First-principles data

With DFT (r2SCAN), we obtain for the V(Al)⁰ defect in Ga2Al2P3As [C2] (32-site supercell) a calculated largest spacing between adjacent energy levels near the Fermi level of 1.433 eV and a calculated energy separation between the highest filled and lowest empty states of 0.000 eV.
With DFT (r2SCAN), we obtain for the Ir(Ru) defect in RuAgF6 [P-31c] (1/6 substitution) (remark: doubtful: the run may have ended in a false, metastable or unconverged electronic or spin state) a calculated largest spacing between adjacent energy levels near the Fermi level of 0.435 eV and a calculated energy separation between the highest filled and lowest empty states of 0.000 eV.
Calculations on the Ag(Ru) defect in RuAl2 [I4/mmm] (1/16 substitution) with hybrid DFT (HSE06) yield a calculated largest spacing between adjacent energy levels near the Fermi level of 0.211 eV and a calculated energy separation between the highest filled and lowest empty states of 0.000 eV. Experimentally, undoped RuAl2 (Fddd) has a band gap of 0.3 eV (polycrystal, 95% dense, Arrhenius fit of resistivity above 500 K).
With hybrid DFT (HSE06), we obtain for the Al(Se) defect in alpha-BiSeO3Cl (1/4 substitution) a calculated largest spacing between adjacent energy levels near the Fermi level of 3.069 eV, a calculated energy separation between the highest filled and lowest empty states of 1.065 eV, a M_tot per cell of 1 μB and a maximum atom-resolved spin moment of 0.316 μB.
With MS0, we obtain for LaAuOS [Cmme] a calculated largest spacing between adjacent energy levels near the Fermi level of 1.044 eV and a calculated energy separation between the highest filled and lowest empty states of 1.044 eV.
Calculations on the P(O) defect in ilmenite-type nickel(II) titanate (1/24 substitution) with hybrid DFT (HSE06) (remark: not the ground state) yield a calculated largest spacing between adjacent energy levels near the Fermi level of 1.745 eV, a calculated energy separation between the highest filled and lowest empty states of 1.745 eV, a M_tot per cell of 15 μB and a maximum atom-resolved spin moment of 1.723 μB.
With hybrid DFT (HSE06), we obtain for a neutral K vacancy in KTaN2 [I-42d] (32-atom cell) a calculated largest spacing between adjacent energy levels near the Fermi level of 3.574 eV and a calculated energy separation between the highest filled and lowest empty states of 0.000 eV. When undoped KTaN2 (Pbca) is measured, the band gap is 2.5 eV (powder, diffuse reflectance).
With DFT (r2SCAN), we obtain for a neutral K vacancy (next to 2 F and 4 H) in K4H3F [Pm-3m] (32-atom cell) a calculated largest spacing between adjacent energy levels near the Fermi level of 3.933 eV and a calculated energy separation between the highest filled and lowest empty states of 0.000 eV.
Calculations on Au substituting for P in AgCu2PS4 [Pmn21] (1 in 4) with r²SCAN+rVV10 yield a calculated largest spacing between adjacent energy levels near the Fermi level of 1.121 eV and a calculated energy separation between the highest filled and lowest empty states of 0.000 eV.
Calculations on Cs4Au2AsBi [Amm2] with r²SCAN0 yield a calculated largest spacing between adjacent energy levels near the Fermi level of 2.396 eV and a calculated energy separation between the highest filled and lowest empty states of 2.396 eV.
Calculations on the H(i)⁰ defect in BaAu2O2 [I41/amd] (30-site supercell) with r²SCAN+D3(BJ) yield a calculated largest spacing between adjacent energy levels near the Fermi level of 0.813 eV and a calculated energy separation between the highest filled and lowest empty states of 0.178 eV.
With DSH+SOC, we obtain for the Ca(Ba) defect (10-fold site) in Ba2CdS3 [Pnma] (1/16 substitution) a calculated largest spacing between adjacent energy levels near the Fermi level of 3.753 eV and a calculated energy separation between the highest filled and lowest empty states of 3.753 eV.
Calculations on Ag2AlBS4 [I-4] with DD-r²SCANH yield a calculated largest spacing between adjacent energy levels near the Fermi level of 3.668 eV and a calculated energy separation between the highest filled and lowest empty states of 3.668 eV.
With DFT (LDA), we obtain for the Ge(Ga) defect in GaS (gallium(II) sulfide) [R-3m] (1/14 substitution) (remark: doubtful: the moment doesn't fit the electron count, so bands are partly filled on this k-mesh) a calculated largest spacing between adjacent energy levels near the Fermi level of 0.797 eV and a calculated energy separation between the highest filled and lowest empty states of 0.000 eV. As measured, GaS (3-layer polytype, R-3m) has a band gap of 2.55 eV (film, room-temperature photoluminescence).
Calculations on RbK2Cl3 [Immm] with TPSS yield a calculated largest spacing between adjacent energy levels near the Fermi level of 5.613 eV and a calculated energy separation between the highest filled and lowest empty states of 5.613 eV.
With hybrid DFT (HSE06), we obtain for RbLaTl2I6 [R3] a calculated largest spacing between adjacent energy levels near the Fermi level of 3.956 eV and a calculated energy separation between the highest filled and lowest empty states of 3.956 eV.